{"compound": "ScCoSiC", "space_group": "Pmc21", "method": "PBEsol", "volume per atom [Å³ per atom]": 13.2}
{"compound": "SrIn₃", "space_group": "Pm3̄m", "method": "PBEsol", "volume per atom [Å³ per atom]": 27.1}
{"compound": "HfZr3STe7", "space_group": "P3m1", "system": "+1.6% biaxial strain in the (0001) plane", "method": "r2SCAN+D3(BJ)", "volume per atom [Å³ per atom]": 30.5}
{"compound": "TiPtPb", "space_group": "F-43m", "method": "HSE06", "volume per atom [Å³ per atom]": 20.5}
{"compound": "SnSSe", "space_group": "P6₃mc", "system": "+3% equibiaxial strain in (0001)", "method": "LDA", "volume per atom [Å³ per atom]": 23.9}
{"compound": "Ag₂SnSe₂Te", "space_group": "Cmc2₁", "system": "at 0.5 gigapascals", "method": "MACE-MPA-0 (machine-learned potential)", "volume per atom [Å³ per atom]": 30.1}
{"compound": "FeNi₂S₄", "space_group": "C2/m", "method": "SevenNet-l3i5 (machine-learned potential)", "volume per atom [Å³ per atom]": 13.9, "experiment": "FeNi2S4 (Fd-3m): volume 15.14 Å³/atom (diffraction)"}
{"compound": "InGa₃N₂As₂", "space_group": "P3m1", "method": "SCAN+rVV10", "volume per atom [Å³ per atom]": 17.7}